Calculated properties

## AlPtLu in Pnma, (010) surface plane, thickness t = 8.7 Å
HSE06 results
density of states within about 0.2 eV of the Fermi level: 0.433 states/eV per atom

## ReSSe in I4̄m2, N replacing S, substitution level 1/8
PBEsol results
computed widest gap near the Fermi level: 0.356 eV
computed gap between filled and empty levels: 0.000 eV
lab value: undoped ReSSe (alloy, P-1): optical gap 1.39 eV (exciton peak in optical absorption)

## alpha-RuP₄
HSE06 results
volume: 15 Å³ per atom
lab value: RuP4 (P-1): volume 15.44 Å³/atom (diffraction)

## Ti2C in R-3m, P substituting for C, 1 in 12
r2SCAN results
density of states within about 0.4 eV of the Fermi level: 0.647 states/eV per atom

## AuYSi in P6₃mc, (112̄0) surface plane, thickness t = 8.5 Å
HISS+SOC results
remark: doubtful: it includes the strain energy of another functional's geometry
surface energy: 1.6 J/m²

## Rh₂Mg₂Sr in P4/mbm, neutral Sr on the Mg site, 30-atom cell, chemical potentials of the pure elements
LDA results
remark: doubtful: it includes the strain energy of another functional's geometry
formation energy: 0.8 eV

## ordered Ta₂W₀.₅Mo₀.₅, slab model of the (110) surface, thickness: approx. 9 Å
HSE06 results
computed band gap: 0.0 eV

## SnNiSb in R3̄m
PBEsol results
formation energy: -0.2 eV per atom

## Ni₅PtCoFe in P4/mmm
r2SCAN results
density of states within about 0.4 eV of the Fermi level: 0.854 states/eV per atom
spin polarisation near the Fermi level: -66.25 %
largest spin moment on one atom: 3.155 μB

## TlNa₄I₅ in Immm
MS-B86bl results
computed smallest direct gap: 3.429 eV

## Sn2Ge5Si5 in P-4m2, neutral Ge-on-Si antisite (next to 4 Sn), 48-atom cell, from the pure elements
AM05 results
remark: doubtful: it includes the strain energy of another functional's geometry
formation energy: -0.2 eV

## Pd₇Mo in I4/mmm, (100) surface plane, thickness t = 7.8 Å
r2SCAN results
work function: 4.9 eV

## TiNiSi4 in C2/m, neutral Si-on-Ni antisite, 36-atom cell
HSE06 results
density of states within about 0.4 eV of the Fermi level: 0.318 states/eV per atom

## ordered In₀.₂Al₀.₈P₀.₂Sb₀.₈ in I4̄
PBEsol results
mean electron effective mass: 0.31 electron masses

## PtCo₂FeN in P4/mmm, neutral Fe on the Pt site, calculated in a cell of 30 atoms
PBEsol results
density of states within about 0.4 eV of the Fermi level: 0.918 states/eV per atom
spin polarisation near the Fermi level: -50.53 %
net spin moment of the cell: 37.62 μB
largest spin moment on one atom: 2.992 μB

## Al₄CoRh₂Pt in C2/m
PBEsol results
remark: doubtful: the cells may differ in a second way, such as a distortion that only some of them made, so their differences needn't come from the stated change
density of states within about 0.4 eV of the Fermi level: 0.345 states/eV per atom

## Ti4Mn3Fe in P4/mmm
PBEsol+DMFT results
largest lasting moment of a d shell in the paramagnet: 0.824 μB
largest instantaneous moment of a d shell: 2.151 μB

## Zr2V3Ir in R-3m
PBEsol results
elastic constant C33: 303.6 GPa
elastic constant C44: 78.11 GPa
Poisson's ratio (Hill average): 0.337
longitudinal speed of sound in a polycrystal: 5.604 km/s
transverse speed of sound in a polycrystal: 2.780 km/s
elastic Debye temperature: 367.9 K

## Cu₄Co₂Al₃Ti in Amm2
r2SCAN results
net magnetic moment: 0.1 μB per atom

## ScHf2NbO8 in C2, F substituting for O (4-fold site), 1 in 16
DSH results
computed widest gap near the Fermi level: 2.885 eV
computed gap between filled and empty levels: 2.615 eV
net spin moment of the cell: 1 μB

## In₂TlRbCl₄ in P2/m
optB88-vdW results
volume: 34 Å³ per atom

## Al₄GaPt in I4₁/amd, (110) surface plane, thickness t = 8.4 Å
r2SCAN results
remark: doubtful
density of states within about 0.2 eV of the Fermi level: 0.364 states/eV per atom

## GaAlSe3 in C2/m
rev-vdW-DF2 results
lowest optical phonon at the zone centre (negative if imaginary): 38.62 cm⁻¹

## Li₂CsSb in Pmmn, (100) surface plane, thickness t = 19.1 Å
PBEsol results
electron affinity: 2.5 eV